Calculated properties

optB88-vdW gives the (110) surface of TiMoN [I41md, No. 109] (7.4 Å thick film) an electronic density of states near the Fermi level (within about 0.2 eV) of 0.893 states/eV per atom.
MACE-MPA-0 (machine-learned potential) gives Pb2Si2GeC3 [Fmm2, No. 42] a K_0 of 110 GPa.
GGA-PBE gives F substituting for O (site 4 of 5) in TiSiO4 [C2] (12.5% F) an a of 5.782 Å, a unit-cell edge length b of 9.991 Å, a c-axis length of 8.973 Å, a doped-site bond distance d_avg, averaged over the 2 nearest neighbours of 1.775 Å and a relative change in volume per atom of 3.794 %.
MACE-MPA-0 (machine-learned potential) predicts that the (11-20) surface of rhombohedral MoB2 (7.5 Å thick film) has a surface energy γ of 3.10 J/m².
GGA-PBE predicts that a neutral H interstitial in InGa3P4 [R3m] (32-atom cell) has a maximum displacement of a host atom from its unrelaxed position of 0.648 Å.
GGA-PBE predicts that a neutral vacancy on the Ti sublattice (site 4 of 4) in Ti2SiGe [P21/m, No. 11] (32-atom simulation cell, with respect to the elemental phases) (remark: doubtful: it includes the strain energy of another functional's geometry) has a formation energy of 2.21 eV.
GGA-PBEsol gives Cl substituting for Te (next to 3 Ge and 3 Sb) in a sheet of GeSb2SeTe3 (1 in 12) (remark: doubtful) a work function φ of 4.17 eV.
LDA gives Pt2Co3Ni3 [C2/m] (remark: doubtful: it includes the strain energy of another functional's geometry) a ΔE_mix vs. Cmmm PtNi3 and Cmmm PtCo3 of 1.67 meV per atom.
PET-MAD-S 1.6 (machine-learned potential) gives ScAl2In3N6 [C2/m] a formation energy of -0.71 eV/atom.
GGA-PBE predicts that Ga5As4Sb [R3m, No. 160] has a second-order elastic constant C44 of 33.06 GPa.
r²SCAN predicts that the (10-10) surface of TiNbRu4Al2 [R-3m, No. 166] (3.7 Å thick film) (remark: doubtful: it includes the strain energy of another functional's geometry) has a surface energy γ of 2.93 J/m².
GGA-PBEsol gives Al2Ga4PN5 [P1] a ΔE_mix vs. Cm Ga6PN5 and Cm Al6PN5 of 15.81 meV per atom.
r2SCAN+D3(BJ) predicts that WMoN2 [P-3m1, No. 164] has a cell volume per atom of 9.9 Å3/atom.
r2SCAN+rVV10 predicts that a sheet of As2Se3 [P21/c, No. 14] (thickness 1 layer) has an ionization energy of 5.49 eV.
GGA-PBEsol gives a (001) film of KCl (film thickness ~12 Å) an ionization energy of 6.25 eV.
PBE+D3(BJ) gives a sheet of 3R-WS2 [R3m, No. 160] (2-layer) (remark: doubtful) an E_vac − E_CBM of 3.92 eV.
GGA-PBEsol gives a (001) film of MnSe (ca. 8 Å thick, outermost manganese exchanged for nickel) an average nearest-neighbor distance ⟨d_NN⟩ of 2.393 Å, a separation of the outermost nuclei along the surface normal of 4.937 Å and a minimum distance d_min from a substitution site to any atom in the rest of the slab of 2.318 Å.
HSE06 gives SiO2 [P1, No. 1] a calculated max. energy gap near E_F of 7.461 eV and a calculated gap between the highest occupied and lowest unoccupied levels of 7.461 eV. As measured, SiO2 (phase not stated) has a band gap of 9.0 eV (300 K).
PW91 predicts that a sheet of HfZrPtS6 has a highest Γ-point phonon frequency of the simulation cell of 327.4 cm-1.
HSE06 gives the (11-20) surface of Al4AsSb3 [R3m, No. 160] (6.4 Å thick film) an ionization energy of 5.47 eV.
optB88-vdW gives the (001) surface of NaReO4 [I41/a, No. 88] (11.5 Å thick film) an ionization energy of 8.35 eV.
PBE+D3(BJ) predicts that Ge substituting for Ga (next to 1 Ga and 3 S) in Ga2SeS [P-6m2] (1 in 16) has an energy of substitution of 1.65 eV.
LDA gives the (010) surface of orthorhombic CsPbBr3 [Pnma] (6.8 Å film) an ionization energy of 5.78 eV. As measured, CsPbBr3 (orthorhombic perovskite, Pnma) has an ionisation energy of 5.61 eV (film, UPS).
GGA-PBEsol predicts that the (010) surface of Ta2O5 [Cmmm, No. 65] (6.5 Å thick film) has an E_vac − E_CBM of 3.79 eV. Experiment gives Ta2O5 (phase not stated) an electron affinity of 3.3 eV.